First-principles data

| Crystal | Symmetry | Case | Theory | Result | expt. |
|---|---|---|---|---|---|
| Mo3ReS4Te4 | Pm | - | r²SCAN+D3(BJ) | lattice constant a 5.950 Å; lattice constant b 3.287 Å; lattice constant c 13.09 Å; density 7.226 g/cm³; mean distance to the nearest neighbour 2.519 Å; β of the conventional cell 93.00 ° | - |
| InBAsP | Pmn21, #31 | - | GGA-PBEsol | lattice constant a 3.691 Å; lattice constant b 7.598 Å; lattice constant c 5.325 Å; density 5.149 g/cm³; mean distance to the nearest neighbour 2.125 Å; shortest distance from In to its first shell of neighbours 2.486 Å | - |
| monoclinic tungsten trioxide | P21/c, #14 | - | GGA-PBEsol | lattice constant a 7.618 Å; lattice constant b 7.499 Å; lattice constant c 7.699 Å; density 7.003 g/cm³; mean distance to the nearest neighbour 1.809 Å; β of the conventional cell 90.38 ° | a = 7.297, b = 7.528, c = 7.68 Å (monoclinic, powder, P21/n setting, XRD Rietveld refinement, on the paper's own axes), density 7.16 g/cm³ (crystalline, approximate) |
| IrCo2 | C2/c | - | GGA-PBE | lattice constant a 7.764 Å; lattice constant b 4.514 Å; lattice constant c 4.912 Å; density 14.08 g/cm³; mean distance to the nearest neighbour 2.559 Å; β of the conventional cell 121.8 ° | - |
| WTiSe3Te | - | sheet | GGA-PBE | lattice constant a 3.441 Å; lattice constant b 6.044 Å; mean distance to the nearest neighbour 2.588 Å; height between the outermost atoms 3.529 Å; shortest distance from W to its first shell of neighbours 2.555 Å; longest distance from W to its first shell of neighbours 2.742 Å | - |
| Pb2CGe | P3m1, #156 | at 4 GPa | rev-vdW-DF2 | lattice constant a 3.532 Å; lattice constant c 25.02 Å; density 9.193 g/cm³; mean distance to the nearest neighbour 2.519 Å; shortest distance from Ge to its first shell of neighbours 2.765 Å; longest distance from Ge to its first shell of neighbours 3.113 Å | - |
| PdAg4Cd2In | R-3m, #166 | at 4.5 GPa | GGA-PBE | lattice constant a 4.653 Å; lattice constant c 23.07 Å; density 10.11 g/cm³; mean distance to the nearest neighbour 2.814 Å; shortest distance from Ag to its first shell of neighbours 2.773 Å; longest distance from Ag to its first shell of neighbours 3.340 Å | - |
| MnCoGe | P63/mmc, #194 | - | GGA-PBEsol | lattice constant a 4.021 Å; lattice constant c 5.018 Å; density 8.816 g/cm³; mean distance to the nearest neighbour 2.384 Å | a = 4.087, c = 5.316 Å (hexagonal Ni2In-type, X-ray diffraction) |